LDA gives TaHfW2N4 (Pmm2) (Pmm2 order with 67% unlike pairs) a mean atomic volume of 10.3 Å^3/atom.
PBE gives SnGeSi$_2$O$_8$ (Pm, No. 6) (-1% (001) biaxial strain) a calculated energy band gap of 2.31 eV.
PBEsol predicts that BiSbSTe$_2$ (Pm, No. 6) (+1.5% (001) biaxial strain) has a longest Sb bond length in the first coordination shell of 2.756 Å and a (001) out-of-plane strain of -1.950 %.
PBE gives TaW$_3$Si$_8$ (I4/mmm, No. 139) a calculated energy band gap of 0.00 eV.
PBEsol predicts that CuAu-ordered Ga$_2$SbAs (P$\bar{4}$m2, No. 115) (+0.8% (100) biaxial strain) has a cell parameter along the c axis of 5.948 Å, a mass density of 5.361 g/cm³, a nearest-neighbor distance averaged over all atoms of 2.538 Å, a shortest bond length from As to its first coordination sphere of 2.507 Å, a longest As bond length in the first coordination shell of 2.517 Å and a (100) out-of-plane strain of -0.500 %.
LDA predicts that Zn$_2$STe (P3m1, No. 156) ([1$\bar{1}$00]–[11$\bar{2}$0] shear strain: +1.12%) has an effective mass of electrons of 0.11 m₀.
r2SCAN gives Y$_2$ScGaN$_4$ (P4mm, No. 99) (cell parameters taken from Y$_2$ScInN$_4$) (remark: without LO-TO splitting) a highest Γ-point phonon frequency of 685 cm^-1.
rev-vdW-DF2 gives Ge$_4$SSe$_3$ (Pm, No. 6) (uniaxial strain ε = +1% along [100]) a calculated energy band gap of 0.84 eV. When GeS0.25Se0.75 (alloy, Pnma) is measured, the band gap is 1.27 eV (nanostructure, diffuse reflectance).
PBE predicts that InHg$_3$O$_2$ (Pmma, No. 51) has a formation enthalpy of -0.19 eV/atom.
PBE predicts that Cu$_3$FeSi$_4$ (R3, No. 146) (pressurized to 7.5 GPa) has a D(E) averaged from about 0.2 eV below to about 0.2 eV above E$_F$ of 0.413 states/eV per atom.
HSE06@PBE gives Y$_3$CF$_5$ (P$\bar{6}$2m, No. 189) (pressurized to 6 GPa) a calculated energy band gap of 1.88 eV.
PET-OMAD-S+D3(BJ) (machine-learned potential) gives silver(I) iodide (AgI) (Fm$\bar{3}$m, No. 225) (-0.8% (001) biaxial strain) a mean atomic volume of 25.3 Å^3/atom. As measured, unstrained AgI (P6mm) has a volume of 34.45 Å³/atom (diffraction).
rigid-ion Morse (force field) predicts that zirconium titanate (ZrTiO$_4$) (Cm, No. 8) (-1.2% (010) biaxial strain) has an E(ε) − E(0) of 4.659 meV per atom and a mean in-plane stress σ$_∥$ (positive = tensile) of -4.665 GPa.
PET-OMat-S (machine-learned potential) predicts that TaSiC$_2$ (P3m1, No. 156) (P3m1 chemical order, 38% hetero-pairs) has a mean atomic volume of 12.4 Å^3/atom.
LAK predicts that NaBiO3 (R3c) (started as Cc) has a calculated energy band gap of 0.82 eV. Experiment gives NaBiO3 (R-3) a band gap of 2.62 eV.
PBE predicts that BaSrTi2O6 (P4/mmm) (+0.5% uniaxial strain along [001]) has a mean atomic volume of 12.7 Å^3/atom.
PBE+D3(BJ) predicts that SnMoS$_2$Se$_2$ (P3m1, No. 156) (+1.6% (0001) biaxial strain) has a D(E) averaged from about 0.2 eV below to about 0.2 eV above E$_F$ of 0.215 states/eV per atom, an E(ε) − E(0) of 4.965 meV per atom and a mean in-plane stress σ$_∥$ (positive = tensile) of 2.478 GPa.
r2SCAN gives AlWCo$_4$ (F$\bar{4}$3m, No. 216) (remark: doubtful: it includes the strain energy of another functional's geometry) a formation enthalpy of 0.05 eV/atom.
HSE06@PBE predicts that NaLi$_7$O$_4$ (Cm, No. 8) (-0.5% (010) biaxial strain) has a calculated min. direct gap of 6.097 eV.
MACE-MPA-0 (machine-learned potential) predicts that Ta12Pt2AgAl (P2/m) has a mean atomic volume of 17.3 Å^3/atom.
PBEsol predicts that Ge$_3$SiO$_8$ (C2/m, No. 12) has a harmonic mean of the directional hole effective masses of 1.274 m₀.
SevenNet-l3i5 (machine-learned potential) predicts that CaSrPb2O6 (P4/mmm) (remark: without LO-TO splitting) has a highest Γ-point phonon frequency of 628 cm^-1.
GFN1-xTB (tight binding) predicts that Ti$_7$C$_3$N$_4$ (I4mm, No. 107) (+3% (001) biaxial strain) has a mean atomic volume of 9.8 Å^3/atom.
PBEsol gives NbSi (Cmmm) a mean atomic volume of 15.4 Å^3/atom.